Computed values

ordered CrCl1.5I1.5 in Amm2, at the lattice parameters of Ti2Cl3I3 | HSE03 | maximum site-projected spin moment 3.126 μB
GaBNP in P-6m2 | rSCAN | DOS within ~0.2 eV of EF 0.238 states/eV per atom
BaPbZr2O6 in P4/mmm | LDA+U | calculated Eg 3.24 eV
SnCd2SeTe2 in P-3m1 | PET-OMat-S (machine-learned potential) (remark: without LO-TO splitting) | highest Γ-point phonon frequency 138 1/cm
lithium iron tin germanide (LiFe6SnGe3) in R3m, -1.6% (0001) biaxial strain | PBEsol | unit cell dimension a 4.972 Å | lattice parameter c 19.69 Å | density 8.018 g/cm³ | average nearest-neighbor distance ⟨dNN⟩ 2.435 Å | shortest bond length from Fe to its first coordination sphere 2.411 Å | maximum distance from Fe to its first-shell neighbors 3.084 Å
dilead molybdate (Pb2MoO5) in C2/m, -2% uniaxial deformation along [010] | LDA | average volume per atom 15.9 Å^3/atom [measured: unstrained Pb2MoO5 (C2/m): volume = 17.19 Å³/atom (293 K, diffraction)]
HgSc2S4 in P-42m | PET-OMAD-S+D3(BJ) (machine-learned potential) | heat of formation -1.27 eV/atom
Na6PBi in R-3m, +3.6% biaxial strain in the (0001) plane, other dimensions held | PBE+D3(BJ) | E_strain 11.55 meV atom⁻¹ | direction-averaged in-plane stress σip (positive for tension) 2.040 GPa
TiMo intermetallic in Pm-3m | PBE | average volume per atom 15.8 Å^3/atom
tellurium (Te) in Cmmm | PBE (remark: doubtful: it includes the strain energy of another functional's geometry) | ΔE relative to P3221 37.80 meV atom⁻¹
ordered In0.5Ga0.5P0.5As0.5 in P-4m2, (001) biaxial strain, ε∥ = +1.5%, ε⊥ = 0 | PBE0@PBE | calculated smallest direct gap 1.641 eV
VCuI2F in C2/m, under an applied pressure of 3 GPa | PBEsol | unit cell dimension a 7.827 Å | b lattice parameter 7.329 Å | lattice parameter c 7.552 Å | density 6.117 g/cm³ | average nearest-neighbor distance ⟨dNN⟩ 2.381 Å | shortest bond length from V to its first coordination sphere 1.957 Å
B5P3As2 in R3m, uniaxially strained by +3% along [0001], zero transverse strain | LDA | E_strain 12.84 meV atom⁻¹ | axial stress under uniaxial loading (tensile positive) 11.05 GPa
copper (Cu) in Fm-3m | GFN1-xTB (tight binding) | GH 17.60 GPa | E_VRH 48.85 GPa | elastic stiffness coefficient c11 86.32 GPa | elastic stiffness coefficient c12 65.28 GPa | elastic stiffness coefficient c44 24.85 GPa [measured: shear modulus = 44 GPa (fcc), Young's modulus = 129.8 GPa (isotropic), C11 = 168 GPa (fcc, single crystal), C12 = 122 GPa (fcc), C44 = 75.4 GPa (fcc)]
lanthanum aluminum germanide (LaAlGe) in I41md | PBEsol | heat of formation -0.74 eV/atom
ordered Ge0.5Sn0.5SSe, two-dimensional (2D) nanosheet, at the lattice parameters of ZrSnS2Se2 | PBEsol | calculated smallest direct gap 0.699 eV